Computed values

| Crystal | Symmetry | System | Method | Result | observed |
|---|---|---|---|---|---|
| orthorhombic AgCNS | Pnnm | Cd_{Ag}, 1/8 substitution | HSE06 | lattice constant a 7.284 angstrom; b 11.51 angstrom; c-axis length 4.327 angstrom; d_avg (doped site to nearest atom) 2.396 angstrom; lattice volume change on a per-atom basis 2.956 % | - |
| LaInZnTe3 | P21/m | - | HSE06 | lattice constant a 9.754 angstrom; b 4.479 angstrom; c-axis length 10.21 angstrom; density ρ 5.383 g/cc; average distance from each atom to its closest neighbor 2.970 angstrom; cell angle beta (conventional cell) 104.0 ° | - |
| tetragonal MgSnSb₂ | I4̄2d | Ca_{Mg}, 1/10 substitution | r2SCAN | lattice constant a 6.613 angstrom; c-axis length 12.91 angstrom; mean distance between the dopant and its 4 nearest neighbours 3.045 angstrom; lattice volume change on a per-atom basis 1.457 % | - |
| monoclinic MgCoNi₂N | P2/m | - | r2SCAN | lattice constant a 3.726 angstrom; b 3.811 angstrom; c-axis length 3.811 angstrom | - |
| zircon-type CeSiO₄ | - | - | r2SCAN | lattice constant a 6.989 angstrom; c-axis length 6.242 angstrom; density ρ 5.058 g/cc; average distance from each atom to its closest neighbor 1.745 angstrom; shortest interatomic contact 1.634 angstrom | a = 6.944, c = 6.199 Å (295 K, synchrotron powder XRD) |
| monoclinic Cu₃Ag | C2/m | - | r2SCAN | lattice constant a 5.311 angstrom; b 7.407 angstrom; c-axis length 3.719 angstrom; density ρ 9.551 g/cc; average distance from each atom to its closest neighbor 2.622 angstrom; average distance from Ag to its 12 nearest neighbors 2.638 angstrom | - |
| tetragonal W₂RuNi | P4/mmm | Cu_{Ru}, 1/8 substitution | r2SCAN | lattice constant a 3.806 angstrom; c-axis length 3.821 angstrom; mean distance between the dopant and its 12 nearest neighbours 2.693 angstrom; lattice volume change on a per-atom basis -0.389 % | - |
| cubic Ba₂CuPoO₆ | Fm3̄m | P_{Po}, 1/4 substitution | r2SCAN | lattice constant a 8.192 angstrom; mean distance between the dopant and its 6 nearest neighbours 1.709 angstrom; lattice volume change on a per-atom basis -2.461 % | - |
| orthorhombic Hf₂TiIrO₈ | Cmm2 | - | r2SCAN | lattice constant a 6.655 angstrom; b 6.729 angstrom; c-axis length 6.209 angstrom; density ρ 8.660 g/cc; average distance from each atom to its closest neighbor 1.993 angstrom; shortest interatomic contact 1.949 angstrom | - |
| orthorhombic InAlS₂ | Pnma | - | r2SCAN+rVV10 | lattice constant a 7.889 angstrom; b 3.700 angstrom; c-axis length 13.00 angstrom; density ρ 3.604 g/cc; average distance from each atom to its closest neighbor 2.365 angstrom; average S nearest-neighbor distance 2.231 angstrom | - |
| ScGe2 | C2/c | Zr substituting for Sc, 1 in 10 | r2SCAN | lattice constant a 3.858 angstrom; b 15.10 angstrom; c-axis length 3.783 angstrom; mean distance between the dopant and its 10 nearest neighbours 2.904 angstrom; lattice volume change on a per-atom basis -0.192 % | - |
| cubic YGa₃ | Pm3̄m | La_{Y}, 1/8 substitution | r2SCAN | lattice constant a 4.273 angstrom; mean distance between the dopant and its 12 nearest neighbours 3.075 angstrom; lattice volume change on a per-atom basis 1.892 % | - |
| hexagonal TiPdGe | P6̄2m | Cd_{Ge} (next to 6 Pd and 3 Ti), 1/9 substitution | r2SCAN | lattice constant a 6.620 angstrom; c-axis length 3.749 angstrom; mean distance between the dopant and its 9 nearest neighbours 2.708 angstrom; lattice volume change on a per-atom basis 1.702 % | - |
| trigonal VWN₂ | P3m1 | Mn_{V} (site 3 of 3), 1/12 substitution | r2SCAN | lattice constant a 2.816 angstrom; c-axis length 16.50 angstrom; mean distance between the dopant and its 6 nearest neighbours 2.164 angstrom; lattice volume change on a per-atom basis 0.520 % | - |
| As4Se3 | R-3m | Te substituting for Se (6-fold site), 1 in 21 | r2SCAN+D3(BJ) | lattice constant a 3.752 angstrom; c-axis length 40.19 angstrom; mean distance between the dopant and its 6 nearest neighbours 2.869 angstrom; lattice volume change on a per-atom basis 1.880 % | - |
| triclinic Ba₈AuN₂ | P1̄ | O_{N}, 1/6 substitution | PBEsol | lattice constant a 7.300 angstrom; b 9.247 angstrom; c-axis length 9.254 angstrom; mean distance between the dopant and its 4 nearest neighbours 2.483 angstrom; lattice volume change on a per-atom basis -0.503 % | - |
| Fe6CoNi3 | P4mm | Pt substituting for Ni (site 3 of 3), 16.7% Pt | r2SCAN | lattice constant a 2.541 angstrom; c-axis length 18.11 angstrom; mean distance between the dopant and its 12 nearest neighbours 2.587 angstrom; lattice volume change on a per-atom basis 2.742 % | - |
| tetragonal YZrAs | P4/nmm | - | r2SCAN | lattice constant a 4.122 angstrom; c-axis length 7.907 angstrom; density ρ 6.306 g/cc; average distance from each atom to its closest neighbor 2.947 angstrom; shortest interatomic contact 2.914 angstrom | - |
| rhombohedral Ba₈Pd₃Cu | R3̄m | Ni_{Pd}, 1/6 substitution | r2SCAN | lattice constant a 9.238 angstrom; c-axis length 22.72 angstrom; mean distance between the dopant and its 6 nearest neighbours 3.112 angstrom; lattice volume change on a per-atom basis -0.834 % | - |
| orthorhombic Rb₂TeSe₂ | Cmc2₁ | - | HSE06 | lattice constant a 8.047 angstrom; b 11.16 angstrom; c-axis length 8.151 angstrom; density ρ 4.143 g/cc; average distance from each atom to its closest neighbor 2.950 angstrom; shortest interatomic contact 2.553 angstrom | - |
| tetragonal ZrNi₄P₂ | P4₂/mnm | W_{Zr}, 1/4 substitution | r2SCAN | lattice constant a 6.865 angstrom; c-axis length 3.517 angstrom; mean distance between the dopant and its 18 nearest neighbours 2.883 angstrom; lattice volume change on a per-atom basis -1.643 % | - |
| Hf2ZrSeTe5 | P3m1 | Y substituting for Hf (next to 3 Se and 3 Te), 25% Y | r2SCAN+D3(BJ) | lattice constant a 3.963 angstrom; c-axis length 20.01 angstrom; mean distance between the dopant and its 6 nearest neighbours 2.941 angstrom; lattice volume change on a per-atom basis 1.246 % | - |
| cubic Mg₆In₂N | Fm3̄m | - | r2SCAN | lattice constant a 8.836 angstrom | - |
| Nb5WC3N3 | P3m1 | B substituting for N (site 2 of 3), 1 in 12 | r2SCAN | lattice constant a 2.988 angstrom; c-axis length 17.19 angstrom; mean distance between the dopant and its 6 nearest neighbours 2.249 angstrom; lattice volume change on a per-atom basis 0.587 % | - |